Computed values

epsilon-bismuth sesquioxide, iron on the bismuth site, under the most favorable growth conditions for the defect / r2SCAN with HSE06 band edges / E_form (E_F at midgap) 1.57 eV
HgK2O2(101) slab (I4/mmm), K termination above O / r²SCAN / surface formation energy 0.40 J/m^2
YbCs2Cl4(110) slab (I4/mmm), a half-occupied layer of Cl termination above Cs2YbCl2, from the bulk band edges / r2SCAN+rVV10 / ionization potential (IP) 3.06 eV
orthorhombic stannous selenide(100) slab (Pnma), Sn termination above Se / r2SCAN+rVV10 / tensile surface stress τ averaged over in-plane directions 0.0 N/m
BaTi4O9 (Pmmn), Ba vacancy / HSE / trap level E_t − E_v (3+/4+) 0.44 eV / trap depth E_c − E_t (3+/4+) 4.03 eV / trap level E_t − E_v (2+/3+) 0.82 eV / trap depth E_c − E_t (2+/3+) 3.65 eV
SnWO4 (Pnna) / r²SCAN / V/N 13.8 A^3/atom; vs experiment: volume = 13.65 Å³/atom (diffraction)
Ni3Gd(10-11) slab (R-3m), a half-occupied layer of Gd termination above Ni / r²SCAN / local magnetic moment of the topmost Gd atoms 7.08 μ_B / local magnetic moment of the topmost Ni atoms 0.40 μ_B
DyTb2Cs3S6 (C2/m), interstitial hydrogen, under the most favorable growth conditions for the defect / r2SCAN+rVV10 with HSE06 band edges / E_form (E_F at midgap) 1.49 eV
Fe0.733Ta0.267B (Cmcm), configurationally random alloy / r²SCAN / V/N 9.2 A^3/atom
Fe9LaSi4 (I4/mcm), Bi in dilute solid solution / r²SCAN (remark: it replaces Si) / heat of solution ΔH_sol at the solubility limit 3.14 eV / change in volume on solute incorporation 17.7 Å³ per solute atom
Cd4SeS3 (Pmn21), In on Cd's site, site 4b at 0.24 0.66 0.98, in the growth that favours it most / r2SCAN+rVV10 with HSE06 band edges / E_form (E_F at midgap) -0.51 eV
Cr4Zr2Si5(110) slab (Ibam), Si termination above Si and 3 Cr / r²SCAN / vacuum work function 4.92 eV
hafnium zirconate (Pc), gallium on the hafnium site complexed with titanium on the hafnium site, ordered alloy / HSE / E_b (Ga_Hf (q = 0) + Ti_Hf (q = 0) → (Ga_Hf-Ti_Hf) (q = 0), positive = bound) 0.29 eV / E_b (Ga_Hf (q = -1) + Ti_Hf (q = 0) → (Ga_Hf-Ti_Hf) (q = -1), positive = bound) 0.19 eV / E_b (Ga_Hf (q = -1) + Ti_Hf (q = -1) → (Ga_Hf-Ti_Hf) (q = -2), positive = bound) -0.06 eV / E_b (Ga_Hf (q = -1) + Ti_Hf (q = -2) → (Ga_Hf-Ti_Hf) (q = -3), positive = bound) -0.16 eV
BiIn3S4 (Cc), interstitial In, in the growth that favours it most / r2SCAN+rVV10 with HSE06 band edges / E_form (E_F at midgap) 0.48 eV
CaTiTeO6 (P312), Ca vacancy, in the growth that favours it most / r2SCAN with HSE06 band edges (remark: further charges may be stable) / defect formation energy at the valence band maximum (q = +2) 2.40 eV / defect formation energy at the valence band maximum (q = +1) 4.23 eV / defect formation energy at the valence band maximum (q = -2) 8.18 eV
Zr8C2N3(001) slab (C2/m), Zr termination above Zr and 2 N / r²SCAN / vacuum work function 3.44 eV